Simulation summary

LDA gives Cd1 O6 Sn1 Te1 in P312 a calculated band gap of 1.59 eV. r2SCAN-L predicts that ordered Mg$_{0.5}$Cd$_{0.25}$Zn$_{0.25}$O in R3m (+3% uniaxial strain along [0001]) has a calculated band gap of 1.52 eV. HSE06 predicts that Sr$_2$CuO$_3$ (distrontium cuprate) in Immm (+1% uniaxial strain along [001]) has a calculated band gap of 0.00 eV. Experiment gives unstrained Sr2CuO3 (Immm) an optical gap of 1.5 eV (roughly, the absorption edge, at an unstated temperature). r2SCANh predicts that Bi2 Ca1 Li4 in R$\bar{3}$m (on the lattice of Li4CaSb2) has a calculated band gap of 1.18 eV. TASK gives CaSbO2Cl in P21/m a calculated band gap of 4.66 eV. vdW-DF-cx gives NaLaIn2Cl6 in R3 a calculated band gap of 3.54 eV. PBEsol gives Zr3Co in Cmcm a calculated band gap of 0.00 eV. TM predicts that GaN (gallium nitride) (-2% biaxial strain in the (10-10) plane) (remark: doubtful: the cell may not be fully relaxed) has a calculated band gap of 1.97 eV. Experiment gives unstrained GaN (hexagonal, P63mc) a band gap of 3.45 eV. HSE12 gives Al1 N1 Sc3 in P6$_3$/mmc a calculated band gap of 0.00 eV. HSEsol+SOC predicts that Ga1 P4 Sb3 in Pm has a calculated band gap of 0.00 eV. RS-DDH gives zinc-blende MgSe in F-43m (-1.5% biaxial strain in the (001) plane) a calculated band gap of 4.20 eV. When unstrained MgSe (zinc blende, F-43m) is measured, the band gap is 4.05 eV (300 K). HSE06 gives Ag (silver) (-1% uniaxial strain along [110]) a calculated band gap of 0.00 eV. When unstrained Ag (Fm-3m) is measured, the band gap is 0 eV (a metal, no gap).